Computed values

1. BaCaTiSnO6 [F-43m]: rigid-ion Morse (force field) mean atomic volume 12.8 A^3/atom
2. wolframite-type ScTaO4: HSE computed Eg 5.83 eV
3. HHgCl3 [P-1]: r²SCAN+D3(BJ) (remark: without LO-TO splitting) highest optical phonon frequency at Γ 2703 1/cm
4. RhGa2In [I-4m2]: r²SCAN density of states within about 0.2 eV of the Fermi energy 0.598 states/eV per atom, mean Fermi velocity ⟨vF⟩ 4.820 10⁵ m/s, Drude plasma energy ħω_p averaged over directions 5.312 eV, bare in-plane plasma frequency ωp,ab 5.720 eV, c-axis Drude plasma frequency 4.382 eV, ρ × λ (directional average) 10.32 10⁻¹⁶ Ω m²
5. Ta2NbAsP2 [Amm2], uniaxial strain ε = -2% along [001]: HSE mean atomic volume 16.0 A^3/atom
6. Ag2ZnBr4 [I-4], on the lattice of Ag2ZnCl4: HISS+SOC computed smallest direct gap 3.704 eV
7. TaPtAl [F-43m]: HSE12 electron effective mass 0.21 m_0
8. Mg2Ta2O7 [C2/m]: GGA-PBEsol frequency of the lowest Γ-point optical mode (negative values denote imaginary frequencies) 29.41 1/cm, orientationally averaged electronic relative permittivity εr,∞ 3.547, static refractive index n(0) averaged over directions 1.883
9. Hg2Al [P63mc]: r²SCAN frequency of the lowest Γ-point optical mode (negative values denote imaginary frequencies) 45.15 1/cm
10. In3Al2P5 [I-4m2]: LDA computed smallest direct gap 1.191 eV [measured: In3Al2P5 (alloy, P63mc): band gap 2.23 eV (nanostructure, 300 K, photoluminescence)]
11. NiAs-type IrSn: MACE-MPA-0 (machine-learned potential) mean atomic volume 20.0 A^3/atom [measured: volume 19.05 Å³/atom (diffraction)]
12. TaWCo6 [P4/mmm]: EAM (force field) mean atomic volume 12.3 A^3/atom
13. L12 CrNi3: rVV10 frequency of the lowest Γ-point optical mode (negative values denote imaginary frequencies) 207.7 1/cm
14. SrAuZn3 [I4mm]: PET-OMAD-S (machine-learned potential) (remark: without LO-TO splitting) highest optical phonon frequency at Γ 170 1/cm
15. Al4P3As [P-4m2], +1% biaxial strain in the (001) plane: HSE mean atomic volume 21.2 A^3/atom
16. ZnAl2Se4 [I-42m], -2% biaxial strain parallel to (110): GGA-PBEsol mean atomic volume 22.7 A^3/atom [measured: unstrained ZnAl2Se4 (I-4): volume 23.58 Å³/atom (diffraction)]
17. NaTlS2 [P-6m2], constrained to the NaTlSe2 lattice: SCAN+rVV10 computed Eg 0.66 eV
18. Zr2TiSSe5 [Cm], at 0.5 GPa: rVV10 density of states within about 0.2 eV of the Fermi energy 0.133 states/eV per atom
19. LaInGaAl2 [Cmcm]: r²SCAN formation energy from the elements -0.44 eV atom⁻¹
20. GaAlB2N4 [Amm2], (001)-plane biaxial strain: +1.6%, cell clamped out of plane: PBEsol+D3(BJ) computed Eg 3.03 eV
21. Rb2MgCl2Br2 [I4/mmm]: HSE computed smallest direct gap 5.636 eV, direction-averaged hole mass mh (harmonic mean) 1.940 m_0
22. PdPbF6 [R-3], (0001)-plane biaxial strain: +2%, cell clamped out of plane: HSE (remark: doubtful: it relaxed to a cell whose proportions differ from the given one's by over 8%) computed smallest direct gap 3.549 eV, energy difference ΔE with respect to the unstrained lattice 0.419 meV/atom, average in-plane stress (tensile positive) 0.214 GPa
23. rutile GeO2 [P4_2/mnm], uniaxial strain ε = -2% along [001]: TASK computed smallest direct gap 3.379 eV [measured: unstrained GeO2 (rutile, P42/mnm): optical gap 5.35 eV (direct-allowed transition)]
24. Cd2SeTe [P-4m2], uniaxial strain ε = -1.5% along [001]: PBEsol on HSE06 bands + spin-orbit coupling μn (directional avg., T = 300 K) 972.8 cm²/Vs, electron mobility μe in the loading direction at room temperature 995.4 cm²/Vs, mean electron mobility transverse to the applied stress at room temperature 961.5 cm²/Vs, orientation-averaged mobility of holes at room temperature 66.72 cm²/Vs, hole mobility parallel to the applied stress at room temperature 57.59 cm²/Vs, average hole mobility perpendicular to the stress at room temperature 71.29 cm²/Vs
25. Y2ScInN4 [P4mm], (001)-plane biaxial strain: +2%, cell clamped out of plane: GGA-PBEsol energy difference ΔE with respect to the unstrained lattice 12.16 meV/atom, average in-plane stress (tensile positive) 7.251 GPa
26. Ca2AsPS6 [R3], +1% biaxial strain in the (0001) plane: HSE06+D3 frequency of the lowest Γ-point optical mode (negative values denote imaginary frequencies) 35.29 1/cm
27. LaAuZn2Ga [I4mm]: GGA-PBEsol mean atomic volume 19.7 A^3/atom
28. NaO [C2/m]: MACE-MPA-0 (machine-learned potential) mean atomic volume 14.8 A^3/atom [measured: NaO (P-62m): volume 12.40 Å³/atom (diffraction)]
29. Ge3Si4C7 [R3m]: r²SCAN formation energy from the elements -0.05 eV atom⁻¹
30. Pb3GeSSe3 [Cm], on the lattice of Pb3SnSSe3: PET-MAD-S 1.6 (machine-learned potential) frequency of the lowest Γ-point optical mode (negative values denote imaginary frequencies) -51.54 1/cm
31. BaAg2GeSSe3 [P1], +2% uniaxial strain along [100]: vdW-DF-C09 computed Eg 0.33 eV
32. BaRu2AsP [I4mm]: HISS computed Eg 0.00 eV